monoclinic Ti2ZnMgO6 (space group C2/c) by SevenNet-l3i5 (machine-learned potential) => Voigt–Reuss–Hill shear modulus 27.44 GPa, Young's modulus (Voigt–Reuss–Hill average) 70.45 GPa, Poisson's ratio (Hill) 0.284, polycrystalline longitudinal elastic wave velocity vl 5.065 km/s, transverse elastic wave velocity in the polycrystal 2.783 km/s, Debye temperature (elastic) 390.9 K
trigonal Zn2SeTe (space group P3m1) by MACE-MPA-0 (machine-learned potential) => Voigt–Reuss–Hill shear modulus 21.70 GPa, Young's modulus (Voigt–Reuss–Hill average) 56.68 GPa, elastic modulus C11 79.70 GPa, elastic modulus C12 38.82 GPa, elastic modulus C13 26.36 GPa, elastic modulus C33 95.37 GPa
L12 Rh3Ta (space group Pm-3m) by PET-MAD-S 1.6 (machine-learned potential) => Voigt–Reuss–Hill shear modulus 143.4 GPa, Young's modulus (Voigt–Reuss–Hill average) 358.7 GPa, elastic modulus C11 384.4 GPa, elastic modulus C12 167.2 GPa, elastic modulus C44 172.8 GPa, Poisson's ratio (Hill) 0.251
HgSb4 (space group P21/c) by PBE => Voigt–Reuss–Hill shear modulus 8.71 GPa, Young's modulus (Voigt–Reuss–Hill average) 22.64 GPa, Poisson's ratio (Hill) 0.299, polycrystalline longitudinal elastic wave velocity vl 2.143 km/s, transverse elastic wave velocity in the polycrystal 1.147 km/s
hcp magnesium metal by MACE-MPA-0 (machine-learned potential) => Voigt–Reuss–Hill shear modulus 18.80 GPa, Young's modulus (Voigt–Reuss–Hill average) 48.47 GPa, elastic modulus C11 62.59 GPa, elastic modulus C12 28.30 GPa, elastic modulus C13 22.82 GPa, elastic modulus C33 72.09 GPa; vs measured: shear modulus 17.3 GPa (hcp, polycrystal), Young's modulus 45 GPa (soft), C11 59.28 GPa (single crystal, 300 K), C12 26.2 GPa (hexagonal, single crystal, 293 K, ultrasonic), C13 21.7 GPa (experimental value quoted from the AIP Handbook), C33 61.7 GPa (hexagonal, single crystal, 293 K, ultrasonic)
rhombohedral NiCoW4 (space group R-3m) by EAM (force field) (remark: doubtful: it relaxed to a cell whose proportions differ from the given one's by over 8%) => Voigt–Reuss–Hill shear modulus 41.47 GPa, Young's modulus (Voigt–Reuss–Hill average) 116.5 GPa, elastic modulus C11 256.9 GPa, elastic modulus C12 174.8 GPa, elastic modulus C13 176.5 GPa, elastic modulus C33 256.8 GPa
orthorhombic indium(II) selenide (InSe) (space group Pnnm), on the lattice of InS by PBEsol => Voigt–Reuss–Hill shear modulus 21.07 GPa, Young's modulus (Voigt–Reuss–Hill average) 56.85 GPa, largest normal-mode wavenumber at the simulation cell's Brillouin-zone center 245.7 cm^-1, polycrystalline longitudinal elastic wave velocity vl 3.610 km/s
monoclinic GaInSc4N6 (space group Pm) by PBEsol => Voigt–Reuss–Hill shear modulus 117.5 GPa, Young's modulus (Voigt–Reuss–Hill average) 295.9 GPa, Poisson's ratio (Hill) 0.259, polycrystalline longitudinal elastic wave velocity vl 8.048 km/s, transverse elastic wave velocity in the polycrystal 4.589 km/s
monoclinic Ti5Hf2N7 (space group C2/m), C2/m order with 52% unlike pairs by PET-OMat-S (machine-learned potential) => Voigt–Reuss–Hill shear modulus 141.5 GPa, Young's modulus (Voigt–Reuss–Hill average) 358.3 GPa, Poisson's ratio (Hill) 0.266, polycrystalline longitudinal elastic wave velocity vl 7.448 km/s, transverse elastic wave velocity in the polycrystal 4.205 km/s, Debye temperature (elastic) 640.2 K
cubic trilithium arsenide (Li3As) (space group Fm-3m) by PW91 => Voigt–Reuss–Hill shear modulus 30.84 GPa, Young's modulus (Voigt–Reuss–Hill average) 72.34 GPa, elastic modulus C11 56.30 GPa, elastic modulus C12 27.15 GPa, elastic modulus C44 50.66 GPa
monoclinic Sn4AuIn4Cu (space group C2) by PET-OMat-S (machine-learned potential) => Voigt–Reuss–Hill shear modulus 13.10 GPa, Young's modulus (Voigt–Reuss–Hill average) 36.01 GPa, Poisson's ratio (Hill) 0.375, polycrystalline longitudinal elastic wave velocity vl 2.874 km/s, transverse elastic wave velocity in the polycrystal 1.287 km/s, Debye temperature (elastic) 147.6 K
Mg3Ni3As4 (space group P-43m) by MACE-MPA-0 (machine-learned potential) => Voigt–Reuss–Hill shear modulus 21.37 GPa, Young's modulus (Voigt–Reuss–Hill average) 59.03 GPa, elastic modulus C11 107.8 GPa, elastic modulus C12 70.57 GPa, elastic modulus C44 23.45 GPa